pyrochlore Lu2V2O7, uniaxial strain ∥ [110]: +1.2% by DFT-r2SCAN -> cell volume per atom 11.1 Å^3/atom
NaYRuH6 (space group #216) by DFT-PBEsol -> cell volume per atom 9.3 Å^3/atom
WMo3 (space group #71) by DFT-HSE06 -> cell volume per atom 15.5 Å^3/atom
Ti6Ga2N (space group #164) by DFT (LDA) -> cell volume per atom 14.0 Å^3/atom
Mg3PCl3 (space group #6) by DFT-r2SCAN -> cell volume per atom 27.3 Å^3/atom
Zn2InNO2 (space group #36) by MACE-MPA-0 (machine-learned potential) -> cell volume per atom 13.6 Å^3/atom
TaVWRu (space group #99), uniaxial strain ∥ [110]: -4.5% by rVV10 -> cell volume per atom 15.5 Å^3/atom
NiCu2Zn (space group #225) by DFT-PBEsol -> cell volume per atom 11.5 Å^3/atom; vs experiment: NiCu2Zn (P4/mmm): volume 12.01 Å³/atom (diffraction)
beta-Y2Si2O7 (space group C2/m), -1% biaxial strain in the (001) plane by DFT-PBEsol -> cell volume per atom 12.8 Å^3/atom; vs experiment: unstrained Y2Si2O7 (C2/m): volume 12.92 Å³/atom (280 K, diffraction)
rhombohedral KNbO3 (space group R3m) by PET-OMat-S (machine-learned potential) -> cell volume per atom 13.7 Å^3/atom; vs experiment: KNbO3 (P4mm): volume 12.98 Å³/atom (diffraction)
FeAu7 (space group #225) by MACE-MPA-0 (machine-learned potential) (remark: not the ground state) -> cell volume per atom 17.6 Å^3/atom
Cu2ZnGeSe2Te2 (space group #42) by PET-MAD-S 1.6 (machine-learned potential) -> cell volume per atom 24.5 Å^3/atom
AlTaO4 (space group #216) by r2SCAN+D3(BJ)-ATM -> cell volume per atom 23.5 Å^3/atom; vs experiment: AlTaO4 (C2/m): volume 11.73 Å³/atom (diffraction)
PtPd3 (space group #139) by PET-OMAD-S (machine-learned potential) -> cell volume per atom 14.6 Å^3/atom
Mn3Pt2 (space group P4/mmm) by DFT-PBEsol (remark: not the ground state; doubtful) -> cell volume per atom 13.6 Å^3/atom
Hf5Cr (space group #65) by DFT-r2SCAN -> cell volume per atom 20.4 Å^3/atom
Ca2Co4B4ON (space group #65) by r2SCAN+rVV10 -> cell volume per atom 10.2 Å^3/atom
Al3PAs2 (space group #156), at 6 GPa by GFN1-xTB (tight binding) -> cell volume per atom 20.0 Å^3/atom
MgScIrNi (space group F-43m) by SOGGA -> cell volume per atom 14.9 Å^3/atom
TiRh2Ge2 (space group #139) by DFT-HSE06 -> cell volume per atom 15.7 Å^3/atom
GaSbSSe3 (space group #1) by PET-OMAD-S (machine-learned potential) -> cell volume per atom 27.2 Å^3/atom
InGaPSb (space group P3m1), -1% biaxial strain in the (0001) plane by DFT-PBEsol -> cell volume per atom 26.6 Å^3/atom
RuCuSn (space group #129) by PET-MAD-S 1.6 (machine-learned potential) -> cell volume per atom 15.4 Å^3/atom
InAsO4 (space group I41/a) by DFT-PBEsol -> cell volume per atom 10.9 Å^3/atom
CaAgCuSi2 (space group #22) by DFT-PBEsol -> cell volume per atom 17.2 Å^3/atom
MgCd2HgSe4 (space group #156) by r2SCAN+D3(BJ) -> cell volume per atom 27.9 Å^3/atom
La2Sc3P4As (space group #44), +2.4% isotropic strain within the (010) plane by CHGNet 0.3.0 (machine-learned potential) -> cell volume per atom 23.7 Å^3/atom
HgSnSe (space group #67), -1% isotropic strain within the (001) plane by DFT (LDA) -> cell volume per atom 24.4 Å^3/atom
LiZnSH (space group #166) by DFT-r2SCAN -> cell volume per atom 14.6 Å^3/atom
Al3B2P5 (space group #160) by PET-MAD-S 1.6 (machine-learned potential) -> cell volume per atom 17.0 Å^3/atom
Y2Pt2Ag (space group #71) by DFT-PBEsol -> cell volume per atom 20.7 Å^3/atom
InGa3Al2P6 (space group #25) by PET-OMAD-S+D3(BJ) (machine-learned potential) -> cell volume per atom 20.5 Å^3/atom